DFT results

DFT (r2SCAN) gives Hf₂MnNi₂ (space group Immm) a computed band-gap energy of 0.00 eV.

hybrid DFT (HSE06) predicts that CaIrPtSiGe (space group P21/m) (2 + 2 superlattice) has a ΔEf of -0.95 eV per atom.

OFR2 predicts that Mo₂C (space group P3̄m1) has an average DOS within approximately ±0.4 eV of the Fermi level of 0.528 states/eV per atom.

BLYP predicts that L10 TiAl has a ΔEf of -0.41 eV per atom. Experimentally, it has a formation enthalpy of -72.7 kJ/mol, or -0.377 eV per atom.

DFT (PBEsol) predicts that LuBiO4 (space group C2/c) has a directionally averaged hole effective mass (harmonic mean) of 2.497 m_0, a shear modulus (VRH average) of 57.25 GPa, an E_Hill of 151.6 GPa, a Voigt-Reuss-Hill Poisson ratio ν_VRH of 0.324, a polycrystalline longitudinal sound velocity of 4.731 km/s and a transverse sound velocity vt of the polycrystalline aggregate of 2.414 km/s.

DFT (PBEsol) predicts that Ni₆SnSb (space group Fm3̄m) ((1,1) superlattice) has a volume of 12.4 A^3/atom.

PBEsol+D3(BJ) gives a nanosheet of GaAlSeS (bilayer, one layer rotated by 180°, Se directly above S) a computed smallest valence-to-conduction band gap at the same k-point of 2.060 eV.

DFT (PBEsol) gives CsNaZn₂P₂ (space group P4mm) a volume of 23.6 A^3/atom.

DFT (r2SCAN) gives HfNbCr₄ (space group F4̄3m) a ΔEf of 0.10 eV per atom.

hybrid DFT (HSE06) gives BaSrCd₂Sb₄ (space group P4/nmm) ((2,2) superlattice) a computed band-gap energy of 0.00 eV.

MACE-MPA-0 (machine-learned potential) predicts that DyVO₄ (space group I4₁/amd) has a volume of 13.9 A^3/atom. Measurements on it find a volume of 13.42 Å³/atom (diffraction).

MS-PBEl predicts that VZnAlGa (space group I4̄m2) ((1,1) superlattice) has an average DOS within approximately ±0.4 eV of the Fermi level of 0.560 states/eV per atom.

RPA@r2SCAN gives ScRh₂NiC (space group P4/mmm) a ΔEf of -0.40 eV per atom.

PET-MAD-S 1.6 (machine-learned potential) gives YCu₃P₂ (space group P3̄m1) a ΔEf of -0.67 eV per atom.

r2SCAN+rVV10 predicts that a nanosheet of Ca₂In₂S₅ (parallel-stacked bilayer, S on top of In) has a computed smallest valence-to-conduction band gap at the same k-point of 1.190 eV.

DFT (PBEsol) predicts that BaSrFeRuO₆ (space group F4̄3m) ((1,1) superlattice) (remark: not the ground state; doubtful: the run may have ended in a false, metastable or unconverged electronic or spin state) has a volume of 12.2 A^3/atom.

DFT (PBEsol) gives MnFeNi4GaSi (space group P4/mmm) (3 + 3 superlattice) a net spin moment of 0.87 μB/atom.

r2SCAN+rVV10 gives HfTaS₂Se₂ (space group Cm) an average DOS within approximately ±0.4 eV of the Fermi level of 0.361 states/eV per atom.

SOGGA predicts that Nb₂SeS (space group Pmm2) ((3,3) superlattice) has an average DOS within approximately ±0.4 eV of the Fermi level of 0.611 states/eV per atom.

rev-vdW-DF2 gives MnPtSe2S2 (space group Cm) (1 + 1 superlattice) a ΔEf of -0.46 eV per atom.

DFT (r2SCAN) gives Pb₂H₂O₂ClBr (space group P3m1) a volume of 19.5 A^3/atom.

hybrid DFT (HSE06) predicts that RbKCdO₂ (space group I4mm) has a volume of 23.6 A^3/atom.

DFT (r2SCAN) predicts that CaYSeS (space group P4mm) (4 + 4 superlattice) has an average DOS within approximately ±0.4 eV of the Fermi level of 0.295 states/eV per atom.

LAK gives NiSnN₂ (space group I4̄2d) a volume of 13.3 A^3/atom.